* RhIrV₂ (Cmmm, No. 65), +1.8% shear strain between [100] and [001]: DFT-PBEsol mean density of states in a window of roughly ±0.2 eV centred on EF 0.747 states/eV per atom, energy relative to the unstrained structure 1.037 meV/atom, τ_shear 1.389 GPa
* Ni₅Fe (Cmmm, No. 65): r2SCAN+rVV10 mean density of states in a window of roughly ±0.2 eV centred on EF 0.696 states/eV per atom, spin polarisation in the vicinity of the Fermi level -58.10 %, maximum local spin moment 3.088 μB
* Cu₃Au₅ (I4mm, No. 107), at 2 GPa: DFT-HSE06 mean density of states in a window of roughly ±0.2 eV centred on EF 0.233 states/eV per atom
* AlAg₂CaSe₄ (I222, No. 23): optB86b-vdW mean density of states in a window of roughly ±0.2 eV centred on EF 0.309 states/eV per atom
* Al₃GaN₃Sb (P3m1, No. 156): SCAN mean density of states in a window of roughly ±0.2 eV centred on EF 0.135 states/eV per atom
* fct iron platinum: DFT-PBEsol mean density of states in a window of roughly ±0.2 eV centred on EF 0.647 states/eV per atom, average electron speed at the Fermi level 5.120 10⁵ m/s, spin polarisation in the vicinity of the Fermi level -34.83 %, maximum local spin moment 2.855 μB; vs experimental value: ordered moment = 2.8 μB (for Fe, by neutron diffraction, on a bulk sample)
* MnP-type rhodium monoarsenide, -0.8% uniaxial strain along [001]: DFT-PBEsol mean density of states in a window of roughly ±0.2 eV centred on EF 0.474 states/eV per atom, energy relative to the unstrained structure 0.486 meV/atom, uniaxial tensile stress (negative in compression) -1.225 GPa
* Lu6PdIn2 (P-62m): LAK mean density of states in a window of roughly ±0.2 eV centred on EF 0.994 states/eV per atom